Computed values

- InGaAlP3 (space group P3m1): HSE06@PBE calculated band gap E_g 1.75 eV
- NiH2O2, two-dimensional structure: DFT-HSE06 calculated band gap E_g 2.95 eV
- InAlAsP (space group Pmm2), -3% biaxial strain in the (001) plane: PBE0 calculated band gap E_g 2.19 eV
- BC2N (space group P222_1), -2.4% biaxial strain in (010), no Poisson relaxation: PBE0 calculated band gap E_g 4.15 eV [expt.: unstrained BC2N (phase not stated): band gap 2.0 eV]
- rutile germanium(IV) oxide: RPBE calculated band gap E_g 1.80 eV [expt.: band gap 4.68 eV (rutile)]
- LuFe6Ge3Si3 (space group P-6m2): DFT-PBEsol calculated band gap E_g 0.00 eV
- ordered Ga0.75Al0.25N (space group Amm2): DFT-PBE calculated band gap E_g 2.39 eV [expt.: Ga0.75Al0.25N (alloy, amorphous): optical gap 4.1 eV (film, from transmission cutoff near 300 nm, UV-visible transmission)]
- L12 LuAl3 (space group Pm-3m), under biaxial strain of +1% in the (001) plane: DFT-PBEsol calculated band gap E_g 0.00 eV [expt.: unstrained LuAl3 (Pm-3m): band gap 0 eV (a metal, no gap)]
- Li2SnN2 (space group P-3m1), ε = +1.5% along [0001], all other strain components zero: DFT-PBE calculated band gap E_g 1.99 eV
- Y3GaN4 (space group R-3m): DFT-PBEsol calculated band gap E_g 0.60 eV
- tetragonal hafnium(IV) oxide: HSE03 calculated band gap E_g 6.04 eV [expt.: HfO2 (phase not stated): band gap 5.8 eV (approximate)]
- TeMoO6 (space group P4mm): HSE06@PBE calculated band gap E_g 1.94 eV
- 2H-tungsten(IV) selenide, under biaxial strain of +0.8% in the (0001) plane: GW (G0W0@PBE) calculated band gap E_g 1.15 eV [expt.: unstrained WSe2 (2H, P63/mmc): band gap 1.2 eV]
- lithium metathiogermanate (Li2GeS3) (space group Cc), under +1.12% shear between [001] and [010]: HSE06@PBE calculated band gap E_g 3.42 eV
- wurtzite zinc monosulfide (space group P6_3mc), +2% biaxial strain in (0001), no Poisson relaxation: DFT-PBE calculated band gap E_g 1.93 eV [expt.: unstrained ZnS (2H, P63mc): band gap 3.91 eV (2 K, gap at Gamma)]
- ordered Zr0.5Ti0.5O2 (space group Pmn2_1), under biaxial strain of +1.6% in the (010) plane: DFT-r2SCAN calculated band gap E_g 3.74 eV [expt.: unstrained Zr0.5Ti0.5O2 (alloy, Pbcn): band gap 3.65 eV (diffuse reflectance at room temperature)]